DFT results

2H-WSe₂, (0001)-plane biaxial strain: +1%; DFT-LDA; mean atomic volume 19.8 Å3/atom; vs lab value: unstrained WSe2 (P63/mmc): volume = 20.26 Å³/atom (diffraction)
TiNbCSi [R3m]; SevenNet-l3i5 (machine-learned potential); mean atomic volume 13.5 Å3/atom
NaAgNb2O6 [R3]; WC (remark: doubtful: it includes the strain energy of another functional's geometry); ΔE_f -2.25 eV/atom
Ga₃In₂Sb₅ [Imm2]; PET-MAD-S 1.6 (machine-learned potential); G_H 25.01 GPa; modulus of elasticity (Hill average) 63.25 GPa; Poisson's ratio from the Hill-averaged bulk and shear moduli 0.265; Vickers hardness H_V from an empirical formula 3.776 GPa; longitudinal sound velocity v_l (polycrystalline) 3.747 km s⁻¹; speed of sound (shear waves, polycrystal) 2.120 km s⁻¹
MnBiSbTe4, sheet; DFT (PBE); ionization energy 4.45 eV
Au [Fm-3m]; DFT (PBE); bulk elastic modulus 146 GPa; vs lab value: bulk modulus = 169 GPa (298 K)
NiGa₄ [I4/mmm]; PET-OMat-S (machine-learned potential) (remark: without LO-TO splitting); top zone-centre optical mode 228 cm^-1
InAlNSb [P3m1], +2% strain along [0001], no Poisson relaxation; DFT-LDA; lowest optical phonon frequency at Γ (imaginary shown as negative) 65.04 cm^-1